Simulation summary

trigonal BiSb₃SiTe₃ [P3̄1m], no spin / r2SCAN+rVV10 / volume: 34 Å³/atom
cubic Al₄Ir₆OsTi₄ [P4̄3m] / r2SCAN meta-GGA / volume: 15 Å³/atom
trigonal Bi₂Ga₃In₂O₁₁Sn [P3m1] / r2SCAN meta-GGA / volume: 13 Å³/atom
cubic O₇Sb₂Sr₂ [Fd3̄m] / HSE06 hybrid DFT / volume: 13 Å³/atom
orthorhombic CN₂Sr [Pnnm] / r2SCAN meta-GGA / volume: 17 Å³/atom [measured: CN2Sr (R-3m): volume = 17.12 Å³/atom (293 K, diffraction)]
tetragonal O₁₂Pb₄TiZr₃ [I4mm] / r2SCAN meta-GGA / volume: 14 Å³/atom
trigonal GeO₈Si₃ [P3₂21] / r2SCAN meta-GGA / volume: 13 Å³/atom
CuNi2O4 [Fd-3m] / r2SCAN meta-GGA / volume: 10 Å³/atom